Q: What does DFT-HSE06 give for trigonal Sc₃YLa₂O₉ in P3m1, #156?
A: The computed band gap is 4.62 eV.

Task: estimate the MACE-MPA-0 (machine-learned potential) result for orthorhombic Co₂MnWP₂ in Pmn2₁, #31 ((100) biaxial strain, ε∥ = +3%, ε⊥ = 0).
Answer: ΔE vs. the undeformed cell 22.99 meV atom⁻¹ and direction-averaged in-plane stress σip (positive for tension) 10.11 GPa

Q: What does PET-OMAD-S (machine-learned potential) give for trigonal AlGaScN₃ in P3m1, #156 ([11̄00]–[112̄0] shear strain: +1.8%)?
A: The ΔE vs. the undeformed cell is 1.596 meV atom⁻¹ and the shear stress τ is 2.934 GPa.

Task: estimate the PBE+D3(BJ) result for monoclinic Nb₂TaSe₆ in C2/m, #12.
Answer: DOS near EF (about ±0.2 eV) 0.443 states/eV per atom

Q: What does DFT (LDA) give for tetragonal Cu₃AsSe₄ in I4̄2m, #121 (biaxially strained by -1% in the (001) plane)?
A: The mean atomic volume is 20.3 Å³/atom.

Q: What does DFT-PBEsol give for tetragonal PbSnSr₂O₆ in I4/m, #87?
A: The relative total energy (Pmm2 phase taken as zero) is -70.21 meV atom⁻¹.

Task: estimate the DFT-PBE result for monoclinic SnRuSr₂O₆ in C2/m, #12.
Answer: DOS near EF (about ±0.2 eV) 0.480 states/eV per atom, spin polarization around the Fermi energy -99.88 % and maximum local spin moment 1.450 Bohr magnetons

Q: What does DFT-r2SCAN give for cubic TiCoF₆ in Fm3̄m, #225 (biaxially strained by -4.5% in the (001) plane) (remark: not the ground state)?
A: The computed band gap is 0.68 eV.

Q: What does DFT (LDA) give for ScAlBN3 in P3m1?
A: The computed minimum direct band gap is 2.617 eV.

Q: What does GFN1-xTB (tight binding) give for Sn4Ge3Si3 in Imm2?
A: The mean atomic volume is 26.8 Å³/atom.

Q: What does DFT-r2SCAN give for rock-salt manganese(II) oxide (remark: not the ground state)?
A: The bulk modulus is 171 GPa.
In experiments on it, the bulk modulus is 142 GPa (B1, isotherm reduced from Hugoniot, Birch-Murnaghan fit with K' fixed at 4, shock compression).

Q: What does DFT-r2SCAN give for orthorhombic K₂SbNbO₆ in Pmm2, #25 (biaxially strained by -3% in the (100) plane) (remark: doubtful)?
A: The harmonic average of the effective mass of holes over crystal directions is 1.222 m₀.

Q: What does SevenNet-0 (machine-learned potential) give for hexagonal GaMgLa in P6̄m2, #187?
A: The formation energy from the elements is -0.43 eV per atom.

Q: What does DFT-PBEsol give for monoclinic lithium thiogallate in P2₁, #4 (+3.6% axial strain in the [100] direction)?
A: The mean atomic volume is 20.6 Å³/atom.
As measured, unstrained LiGaS2 (Pna21) has a volume of 19.90 Å³/atom (diffraction).

Task: estimate the DFT-PBE result for NbWSi4 in Amm2 (+1.5% biaxial strain in the (010) plane).
Answer: longest Nb–X distance (X = first-shell neighbor) 2.776 Å and out-of-plane strain normal to (010) -1.423 %

Q: What does revTPSS give for rhombohedral CdPbSe₂ in R3̄m, #166 (remark: doubtful: it includes the strain energy of another functional's geometry)?
A: The formation energy from the elements is -0.52 eV per atom.

Task: estimate the PBE+D3(BJ) result for orthorhombic Al₄GaAs₅ in Imm2, #44 (+1% axial strain in the [001] direction).
Answer: ΔE vs. the undeformed cell 0.515 meV atom⁻¹ and uniaxial stress σ (positive in tension) 0.744 GPa

Task: estimate the DFT-HSE06 result for vacancy-ordered double perovskite rubidium hexachlorotellurate in Fm3̄m, #225.
Answer: computed minimum direct band gap 3.694 eV

Task: estimate the DFT-PBE result for tetragonal TiPbO₂S in P4mm, #99 (under 5 GPa pressure).
Answer: softest optical mode frequency at q = 0 (negative if unstable) 110.6 cm^-1 and average electronic part of the relative permittivity 8.998

Q: What does DFT-PBEsol give for anhydrite (CaSO4) in Cmcm (-1.6% biaxial strain in the (001) plane)?
A: The mean atomic volume is 12.3 Å³/atom.
In the lab, unstrained CaSO4 (Cmcm) shows a volume of 12.63 Å³/atom (diffraction).

Q: What does DFT-PBE give for Co2Ni2Cu4Al7 in P3m1 (-1.2% biaxial strain in the (0001) plane)?
A: The magnetization M is 0.22 μB/atom.

Q: What does DFT (LDA) give for rhombohedral WSSe in R3m, #160?
A: The computed minimum direct band gap is 1.794 eV.
Experiment gives WSSe (alloy, P63/mmc) an optical gap of 1.77 eV (1 layer, micro-photoluminescence peak).

Q: What does DFT-PBE give for gallium phosphide?
A: The ε(0) is 12.9.
As measured, it has a static permittivity of 11.11 (zinc blende, 300 K).

Q: What does PET-OMat-S (machine-learned potential) give for wurtzite boron nitride?
A: The mean atomic volume is 6.0 Å³/atom.
In the lab, BN (F-43m) shows a volume of 5.91 Å³/atom (diffraction).

Q: What does PET-MAD-S 1.6 (machine-learned potential) give for hexagonal Cd₂Y in P6/mmm, #191 (biaxially strained by +4.5% in the (112̄0) plane)?
A: The mean atomic volume is 25.6 Å³/atom.
Experimentally, unstrained Cd2Y (P-3m1) has a volume of 24.09 Å³/atom (diffraction).

Task: estimate the DFT-PBEsol result for GaY2BSb4 in Pm.
Answer: mean first-shell distance ⟨R⟩ for the Sb site 2.434 Å

Task: estimate the GFN1-xTB (tight binding) result for BAs in P63/mmc.
Answer: mean atomic volume 17.1 Å³/atom
As measured, BAs (F-43m) has a volume of 13.63 Å³/atom (diffraction).

Task: estimate the PBE+D3(BJ) result for monoclinic PtHfS₄ in P2/m, #10 (biaxially strained by +0.75% in the (100) plane).
Answer: ΔE vs. the undeformed cell 0.891 meV atom⁻¹ and direction-averaged in-plane stress σip (positive for tension) 1.080 GPa

Q: What does SCAN give for tetragonal NbGaPb₂O₆ in P4/mmm, #123 (remark: doubtful)?
A: The me* is 0.43 m₀.

Task: estimate the DFT-PBEsol result for tetragonal NiCo in P4/mmm, #123 ((001) biaxial strain, ε∥ = +1.5%, ε⊥ = 0).
Answer: average nearest-neighbor distance 2.463 Å, distance from nickel to the closest atom in its first coordination shell 2.465 Å and longest Ni–X distance (X = first-shell neighbor) 2.480 Å

Q: What does DFT-r2SCAN give for SnC in R3m?
A: The me* is 0.08 m₀.

Task: estimate the DFT-PBE result for orthorhombic Al₇Ni₅Sc in Imm2, #44.
Answer: formation energy from the elements -0.59 eV per atom